DFT results

According to LDA, a (001)-oriented surface of rock-salt InN (slab thickness = 11.8 Å) has a calculated E_gap of 0.00 eV. Experiment gives InN (phase not stated) a band gap of 0.7 eV (298 K, low doping, approximate).
According to PBE+D3, La2AlGaO6 [C2/m] has a calculated E_gap of 3.86 eV.
According to r2SCAN, a (11-20)-oriented surface of BaGa₄Sn [P3m1] (slab thickness = 9.5 Å) has a calculated E_gap of 0.00 eV.
According to WC, the (001) surface of FeSi-type RuSi [P213] (9.4 Å film) has a calculated E_gap of 0.00 eV. Experimentally, bulk RuSi (P213) has a band gap of 0.26 eV (electrical transport).
According to r2SCAN, BiCrS₂Br₂ [Pmm2] has a calculated E_gap of 0.00 eV.
At the PBE level, the (110) surface of RbNaHI [P4mm] (6.1 Å film) shows a calculated E_gap of 3.19 eV.
According to HSE06, CeZrO₂S₂ [R3m] has a calculated E_gap of 2.18 eV.
At the BLYP level, SrAuSi₃ [I4mm] shows a calculated E_gap of 0.00 eV. Experiment gives SrAuSi3 (I4mm) a band gap of 0 eV (BaNiSn3 type, a metal, no gap).
According to PBEsol, NbWC [P3m1] has a calculated E_gap of 0.00 eV.
At the LDA level, a (110)-oriented surface of AlSb (slab thickness = 15.4 Å) shows a calculated E_gap of 0.52 eV. As measured, bulk AlSb (zincblende, F-43m) has a band gap of 1.6 eV (0 K).
According to LDA, HfTi₂N₃ [P-3m1] has a calculated E_gap of 0.00 eV.
At the HSE06@PBE level, a (110)-oriented surface of CsTlClBr [P4mm] (slab thickness = 6.9 Å) shows a calculated E_gap of 4.46 eV.
According to PBE, a (001)-oriented film of ZnWO₄ (thickness ~7 Å, S replacing the outermost O atoms) has a calculated E_gap of 1.89 eV.
According to PBEsol, HfPt₂Se₅Te [Cm] has a calculated E_gap of 0.00 eV.
According to LDA, a sheet of BiSbSeTe2 [R3m] (1 layer) has a calculated E_gap of 0.66 eV.
According to HSE06, the (010) surface of Li2CoTiO4 [C2/m] (5.9 Å film) has a calculated E_gap of 3.74 eV.
At the PBE+D3(BJ) level, Li₂CaGeO₄ [I-42m] shows a calculated E_gap of 4.36 eV.
According to HSE06@PBE, PbSiC2 [R3m] has a calculated E_gap of 1.33 eV.
At the HSE06@PBE level, an isolated sheet of PbSe shows a calculated E_gap of 1.63 eV.
At the r2SCAN level, a (100)-oriented surface of Si [C2/m] (H-capped slab of thickness 10.4 Å) shows a calculated E_gap of 1.37 eV. Experiment gives bulk Si (α) a band gap of 1.1 eV.
According to HSE06, a (110)-oriented surface of HP3-SiS₂ (slab thickness = 13.4 Å) has a calculated E_gap of 3.52 eV.
At the HSE06@PBE level, ordered In₀.₅Ga₀.₅N [P3m1] shows a calculated E_gap of 1.38 eV. In the lab, In0.5Ga0.5N (alloy, wurtzite, P63mc) shows a band gap of 1.75 eV (film, 295 K, optical absorption).
According to AM05, the (001) surface of W2MoSi6 [C222] (19.9 Å film) has a calculated E_gap of 0.00 eV.
According to PBE, a (010)-oriented surface of TiNbSi₂ [Immm] (slab thickness = 4.5 Å) has a calculated E_gap of 0.00 eV.